Computed values

Within RPBE, crednerite CuMnO₂ is found to have an isotropic shear modulus of 36.2 GPa, an isotropic modulus of elasticity E of 94.7 GPa, a polycrystalline Poisson's ratio ν of 0.307, a C11 of 66.0 GPa, a C12 of 38.6 GPa and a C13 of 45.9 GPa.
trigonal As₂Mn₂Sr in P3̄m1 was studied in HSEsol (remark: in its own antiferromagnetic order), where its magnetization M equals 0.0 μB per atom.
Experimentally, B6Ba2H4O13 (P21) has a volume of 9.86 Å³/atom (296 K, diffraction). monoclinic B₆Ba₂H₄O₁₃ in P2₁ was studied in LAK, where its average volume per atom equals 10 A^3/atom.
Within r2SCAN+D4, hexagonal BaSn₅ in P6/mmm is found to have an average volume per atom of 30 A^3/atom.
In experiments on Cr2N (P-31m), the formation enthalpy is -30.5 kcal/mol (298 K). Within SCAN, trigonal Cr₂N in P3̄1m is found to have an enthalpy of formation of -0.4 eV atom⁻¹.
Measurements on Zn2Zr (Fd-3m) find a Debye temperature of 327 K (cubic Laves, MgCu2 type, calorimetric, low-temperature heat capacity). Within rev-vdW-DF2, cubic Laves phase Zn₂Zr is found to have a longitudinal sound speed of 5.06 km/s, a transverse elastic wave velocity of 2.84 km/s and a Θ_D of 370 K.
orthorhombic Cs₂Hg₃S₄ in Ibam was studied in r2SCAN0, where its enthalpy of formation equals -0.8 eV atom⁻¹.
cubic CeOs₄P₁₂ in Im3̄ was studied in B3LYP, where its average volume per atom equals 16 A^3/atom.
hP12-WB2 in P63/mmc was studied in DFT-r2SCAN, where its isotropic shear modulus equals 239 GPa, its isotropic modulus of elasticity E equals 580 GPa, its polycrystalline Poisson's ratio ν equals 0.213, its C11 equals 624 GPa, its C12 equals 148 GPa and its C13 equals 197 GPa.
When CuAlO2 (R-3m) is measured, the electronic permittivity is 5.1 (single crystal, in the basal plane, fit to refractive-index dispersion from interference fringes). Within r2SCAN with independent particles and HSE06's gap, delafossite CuAlO2 in R-3m (on the r2SCAN structure) is found to have a high-frequency dielectric constant ε_∞ of 4.59.
Measurements on HfO2 (P21/c) find a volume of 11.53 Å³/atom (diffraction). monoclinic HfO2 in P21/c was studied in DFT-PBE, where its average volume per atom equals 12 A^3/atom.
In the lab, OsSi (P213) shows a = 4.729 Å (cubic FeSi type, 300 K). Within DFT (LDA), B20 OsSi is found to have an a-axis length of 4.721 Å.
Experimentally, LaOs2 (P63/mmc) has a = 5.419, c = 9.083 Å (MgZn2 type (C14)). Within r2SCAN+D3, hexagonal Laves phase LaOs₂ is found to have an a-axis length of 5.323 Å and a cell length c of 9.264 Å.
Within vdW-DF-cx, TaCl4 in C2/m is found to have a calculated energy band gap of 1.1 eV.
B1 CNb was studied in DFT-r2SCAN (remark: the same as without the splitting, since it is a metal in r²SCAN), where its maximum Gamma-point phonon wavenumber with the LO-TO correction equals 511 cm⁻¹.
Within vdW-DF3-opt2, hexagonal CRe₂ in P6₃/mmc is found to have a C33 of 960 GPa, a C44 of 259 GPa and a C66 of 254 GPa.
Within revPBE+D3, orthorhombic KNb₃O₈ in Cmcm is found to have a maximum Gamma-point phonon wavenumber with the LO-TO correction of 980 cm⁻¹.
Experimentally, YbAs (Fm-3m) has an ordered moment of 0.82 μB (for Yb). YbAs in Fm-3m was studied in revTPSS, where its spin magnetic moment μ_S on the ytterbium atom equals 0.00 μ_B.
cubic AsDy in Fm3̄m (on the r2SCAN structure) was studied in TASK (remark: 4f levels left out), where its calculated energy band gap equals 0.0 eV.
monoclinic CeClMoO₄ in Pc was studied in HSE06+D3 (remark: D3 may have made this false), where its magnetization M equals 0.1 μB per atom.
In the lab, O4SeSr (P21/c) shows b = 7.34 Å (single crystal, single-crystal X-ray diffraction, on the paper's own axes). monazite-type O₄SeSr was studied in revPBE+D3, where its a-axis length equals 6.927 Å, its b lattice parameter equals 7.408 Å, its cell length c equals 8.733 Å and its interaxial angle β equals 127.11 degrees.
As measured, GeV3 (Pm-3n) has a C11 of 286.6 GPa (A15, single crystal, 77 K) and a C12 of 108.2 GPa (A15, single crystal, 298 K). Within BEEF-vdW, A15 GeV₃ in Pm3̄n is found to have an isotropic shear modulus of 50.3 GPa, an isotropic modulus of elasticity E of 138 GPa, a polycrystalline Poisson's ratio ν of 0.375, a C11 of 254 GPa, a C12 of 150 GPa and a C13 of 150 GPa.
orthorhombic InKO₆Te₂ in Pnma was studied in DFT-r2SCAN, where its enthalpy of formation equals -1.5 eV atom⁻¹.
Experiment gives ClCrO (Pmmn) a bulk modulus of 29 GPa (orthorhombic FeOCl-type layered ambient phase, single crystal, single-crystal x-ray diffraction in diamond anvil cell). orthorhombic ClCrO in Pmmn was studied in vdW-DF2, where its compression modulus equals 42 GPa.
Within DFT-r2SCAN, orthorhombic LiMgO₄V in Cmcm is found to have an enthalpy of formation of -2.7 eV atom⁻¹.
Within revPBE, triclinic Cs₂In₂O₁₆Te₆ in P1̄ is found to have a calculated minimum direct energy gap of 3.15 eV.
Within PBE+D3, orthorhombic EuGeS₄Zn in Fddd is found to have a spin magnetic moment μ_S on the europium atom of 6.70 μ_B.
Experimentally, LaP (Fm-3m) has a = 6.01 Å (rock-salt). Within RPBE, rock-salt LaP is found to have an a-axis length of 6.101 Å.
tetragonal Si₃V₅ was studied in DFT-r2SCAN, where its magnetization M equals 0.0 μB per atom.
In the lab, Ca5(PO4)3F (P63/m) shows a volume of 12.50 Å³/atom (diffraction). Ca5(PO4)3F in P63/m was studied in DFT-PBE, where its average volume per atom equals 13 A^3/atom.
c-Hf₃N₄ was studied in RPBE, where its enthalpy of formation equals -1.3 eV atom⁻¹.
Measurements on AsB (F-43m) find a refractive index of 3.29 (zincblende, 298 K). c-AsB was studied in RPBE (remark: of the electrons alone, at long wavelengths), where its refractive index equals 3.15 and its birefringence equals 0.000.